ordered Mg0.25Zn0.75O (P-43m), P = 2 GPa by DFT-PBEsol -> volume 11.7 A^3/atom
CdZn2Te3 (P3m1), P = 1.5 GPa by SCAN+rVV10 -> volume 29.1 A^3/atom
1T-TaSe2 (P-3m1) by sX-LDA -> volume 20.9 A^3/atom; vs observed: TaSe2 (P63/mmc): volume 21.58 Å³/atom (diffraction)
Ba2RhPd (R3m), uniaxial [1-100] strain of +1.5% by DFT-r2SCAN -> volume 38.2 A^3/atom
NO2 (P-1) by SevenNet-l3i5+D3(BJ) (machine-learned potential) -> volume 13.1 A^3/atom; vs observed: NO2 (P21/c): volume 13.54 Å³/atom (228 K, diffraction)
Be4CdTe5 (I-4m2), uniaxial [001] strain of +0.8% by PET-OMat-S (machine-learned potential) -> volume 25.2 A^3/atom
KNaH4N2 (Pm) by optB88-vdW -> volume 12.0 A^3/atom
Cu3PSe4 (P-43m) by DFT-r2SCAN -> volume 20.5 A^3/atom; vs observed: Cu3PSe4 (Pmn21): volume 20.39 Å³/atom (diffraction)
chalcopyrite MgSiAs2 (I-42d) by MACE-MPA-0 (machine-learned potential) -> volume 24.0 A^3/atom
SrMgAg5 (I-4m2), uniaxial [001] strain of +1.5% by DFT-r2SCAN -> volume 20.8 A^3/atom
BaS2 (Immm), +3.6% equibiaxial strain in (010) by WC -> volume 30.5 A^3/atom; vs observed: unstrained BaS2 (C2/c): volume 29.04 Å³/atom (diffraction)
Cd2In3GaO8 (R-3m) by DFT-PBEsol -> volume 13.2 A^3/atom
SrRuGa (P4/nmm) by DFT-r2SCAN -> volume 23.8 A^3/atom
Cu2Co2PtNi (P4/mmm) by DFT-PBEsol -> volume 11.6 A^3/atom
In2SnS5 (P1) by PBEsol+D3(BJ) -> volume 26.1 A^3/atom
Cd4ZnSSe4 (R3m) by Stillinger-Weber (force field) -> volume 26.0 A^3/atom